* zirconium nitride (P63/mmc, No. 194), (0001) biaxial strain, ε = -3%: DFT-LDA lowest optical phonon at the zone centre (negative if imaginary) 199.3 cm⁻¹
* ZnTe (P63mc): PBE+D3(BJ) calculated smallest direct gap 1.094 eV [measured: ZnTe (sphalerite, F-43m): band gap = 2.2 eV]
* In5NP2As2 (R3m, No. 160): PET-MAD-S 1.6 (machine-learned potential) volume 24.5 Å³/atom
* beta-lead dioxide (P42/mnm, No. 136): PET-MAD-S 1.6 (machine-learned potential) volume 14.2 Å³/atom [measured: volume = 13.88 Å³/atom (diffraction)]
* Ru2Ir3Si10 (I4/mmm, No. 139): PET-OMat-S (machine-learned potential) formation energy -0.42 eV/atom
* Cs2HgInBr6 (P4/mmm, No. 123), keeping the Cs2AuInBr6 lattice: GGA-PBEsol (remark: doubtful) density of states within about 0.2 eV of the Fermi level 0.099 states/eV per atom
* rock salt yttrium arsenide (Fm-3m, No. 225), under 3 GPa: GGA-PBE lattice constant a 5.751 Å, density 5.722 g/cm³, mean distance to the nearest neighbour 2.875 Å, shortest distance from As to its first shell of neighbours 2.875 Å, longest distance from As to its first shell of neighbours 2.875 Å, change in volume -3.577 % [measured: YAs (NaCl structure, Fm-3m) at ambient pressure: a = 5.796 Å; YAs (cubic, Fm-3m) at ambient pressure: density = 5.59 g/cm³]
* lithium sulfide (Fm-3m, No. 225), keeping the Li2Se lattice: GGA-PBE mean distance to the nearest neighbour 2.600 Å, mean distance from the S site to its 8 nearest neighbours 2.600 Å
* Zr2TiC3 (Immm, No. 71), keeping the Nb2TiC3 lattice: GGA-PBE density of states within about 0.2 eV of the Fermi level 0.143 states/eV per atom
* H12CuSnN2O6 (P-1, No. 2): HSE06 hybrid DFT largest spin moment on one atom 0.708 μB
* GaAlNP (P-6m2, No. 187): SevenNet-0 (machine-learned potential) formation energy -0.11 eV/atom
* B13N2 (R-3m, No. 166), under 8 GPa: r2SCAN meta-GGA change in volume -2.990 %
* PdCu3As2 (P-4m2, No. 115): MACE-MPA-0 (machine-learned potential) volume 15.0 Å³/atom
* BaAl2ZrO6 (R32, No. 155): GGA-PBEsol hole mass (harmonic mean over directions) 1.030 m_e
* Y2GaAlN4 (Pmm2, No. 25): PET-OMAD-S (machine-learned potential) formation energy -1.17 eV/atom
* TaNbN2 (P-6m2), +3% biaxial strain in the (0001) plane: GGA-PBE volume 11.2 Å³/atom
* Lu2ScAlO6 (I4/m): GGA-PBEsol (remark: doubtful) hole mass (harmonic mean over directions) 1.278 m_e
* WNbS4 (P-6m2, No. 187): GGA-PBEsol density of states within about 0.2 eV of the Fermi level 0.420 states/eV per atom
* Nb3Zn (Pmm2): vdW-DF-cx formation energy 0.09 eV/atom
* MgGeN2 (P21/c): SevenNet-0 (machine-learned potential) (remark: without LO-TO splitting) highest zone-center phonon 737 cm-1
* PdPt3GeSi3 (Pm, No. 6): rev-vdW-DF2 (remark: doubtful: it includes the strain energy of another functional's geometry) formation energy -0.58 eV/atom
* VFeN2 (P-4m2): GGA-PBEsol density of states within about 0.2 eV of the Fermi level 0.777 states/eV per atom, mean Fermi velocity 2.195 10⁵ m/s, spin polarisation near the Fermi level -0.64 %, largest spin moment on one atom 0.340 μB
* ordered Mo0.5W0.5 (Cmmm, No. 65): DFT-LDA calculated band gap 0.00 eV
* In2NSb (Cm, No. 8), uniaxial strain ε = -3.6% along [100]: GGA-PBE calculated band gap 0.00 eV
* KNaSn7 (P3m1, No. 156): PET-OMat-S (machine-learned potential) (remark: without LO-TO splitting) highest zone-center phonon 127 cm-1
* Fe2Co3Ni3 (Fmmm, No. 69), uniaxial strain ε = -1.5% along [010]: GGA-PBEsol calculated band gap 0.00 eV
* CoSiC (F-43m, No. 216): PET-OMat-S (machine-learned potential) (remark: without LO-TO splitting) highest zone-center phonon 366 cm-1
* TaNb2Se6 (C2/m), -1.5% biaxial strain in the (001) plane: PBE+D3(BJ) longest distance from Nb to its first shell of neighbours 2.648 Å, strain normal to the (001) plane 0.857 %
* boron nitride (P-6m2, No. 187): DFT-LDA calculated band gap 4.19 eV [measured: optical gap = 6.04 eV (deep-UV cryogenic micro-photoluminescence of the exciton)]
* TiAgSi2 (P4/nmm): GGA-PBEsol formation energy -0.33 eV/atom
* BaCaZr2O6 (Amm2, No. 38): MACE-MPA-0 (machine-learned potential) lowest optical phonon at the zone centre (negative if imaginary) -93.09 cm⁻¹
* InGaNSb (R3m, No. 160): optB88-vdW (remark: doubtful) mean Fermi velocity 4.139 10⁵ m/s